* MnZnBr4 (P2/m), sheet, 1 layer: HSE maximum spin magnetic moment on a single atom 4.542 μ_B
* HfTi₂VO₈ (hafnium titanium vanadium oxide) (No. 35): HSE maximum spin magnetic moment on a single atom 0.987 μ_B
* O3-type NaCrS₂, (11-20) slab, d_slab = 3.5 Å: BLYP maximum spin magnetic moment on a single atom 2.851 μ_B
* PbSi₂N₄ (No. 122), Al atom occupying a Pb lattice site, 1 of 4 replaced: GGA-PBEsol maximum spin magnetic moment on a single atom 0.030 μ_B
* VCr₂O₆ (vanadium chromium oxide) (No. 136): GGA-PBEsol maximum spin magnetic moment on a single atom 2.124 μ_B
* Sc₉Al₆CN₁₄ (No. 12): PW91 (remark: doubtful: the moment doesn't fit the electron count, so bands are partly filled on this k-mesh) maximum spin magnetic moment on a single atom 0.199 μ_B
* CrTaO₄ (chromium tantalum oxide) (No. 109), (110) slab, d_slab = 4.6 Å: r²SCAN+rVV10 maximum spin magnetic moment on a single atom 2.339 μ_B
* MnVN₂ (manganese vanadium nitride) (No. 166), (11-20) slab, d_slab = 7.2 Å: GGA-PBE (remark: doubtful) maximum spin magnetic moment on a single atom 3.036 μ_B
* CsKMnH₆ (cesium potassium manganese hydride) (No. 216): r²SCAN maximum spin magnetic moment on a single atom 3.149 μ_B
* RbTlO (P4/nmm), P substituting for O, 1 in 8: rSCAN maximum spin magnetic moment on a single atom 0.231 μ_B
* inverse spinel Cd₂SnO₄ (No. 74), neutral interstitial Cd, 28-atom simulation cell: revPBE maximum spin magnetic moment on a single atom 0.000 μ_B
* TiVO₄ (titanium vanadium oxide) (No. 7), (010) slab, d_slab = 9.1 Å: GGA-PBEsol maximum spin magnetic moment on a single atom 1.067 μ_B
* Li₄CuCoO₄ (lithium copper cobalt oxide) (No. 10), neutral Co on the Cu site, 40-atom simulation cell: PBE+U maximum spin magnetic moment on a single atom 0.933 μ_B
* MnPS₃ (No. 12): DFT-LDA (remark: not the ground state) maximum spin magnetic moment on a single atom 4.612 μ_B [experimental value: ordered moment 4.43 μB (for Mn, by neutron diffraction)]
* A15 V₃Ga: GGA-PBEsol maximum spin magnetic moment on a single atom 0.134 μ_B
* Ga₄AlAs₅ (gallium aluminum arsenide) (No. 160), neutral As vacancy (site 4 of 5), 40-atom simulation cell: PBE+D3(BJ) maximum spin magnetic moment on a single atom 0.174 μ_B
* MnSb₂F₁₂ (No. 2), two-dimensional structure, thickness of 2 layers: DFT-LDA maximum spin magnetic moment on a single atom 4.829 μ_B
* MnTaO₄ (manganese tantalum oxide) (No. 12): GGA-PBEsol maximum spin magnetic moment on a single atom 3.620 μ_B
* CrMnAs₂ (chromium manganese arsenide) (No. 26), (010) slab, d_slab = 18.2 Å: GGA-PBEsol (remark: doubtful) maximum spin magnetic moment on a single atom 2.549 μ_B
* RbFeS₂ (rubidium iron sulfide) (No. 15), (001) slab, d_slab = 4.8 Å: HSE maximum spin magnetic moment on a single atom 2.818 μ_B
* thortveitite-type Mn₂V₂O₇: GGA-PBE maximum spin magnetic moment on a single atom 3.838 μ_B [experimental value: Mn2V2O7 (alpha, triclinic, P-1): ordered moment 5.19 μB (single crystal, for Mn, 4 K, single-crystal neutron diffraction refinement)]
* MnZnS₂ (manganese zinc sulfide) (No. 156), (11-20) slab, d_slab = 3.8 Å: GGA-PBEsol (remark: not the ground state) maximum spin magnetic moment on a single atom 4.146 μ_B
* CdCl2-type NiCl₂ (No. 166), two-dimensional structure, thickness of 2 layers: r²SCAN0 maximum spin magnetic moment on a single atom 1.724 μ_B
* In3AlPAs3 (P3m1), neutral In vacancy (site 1 of 3), 32-atom cell: PBE+D3 maximum spin magnetic moment on a single atom 0.251 μ_B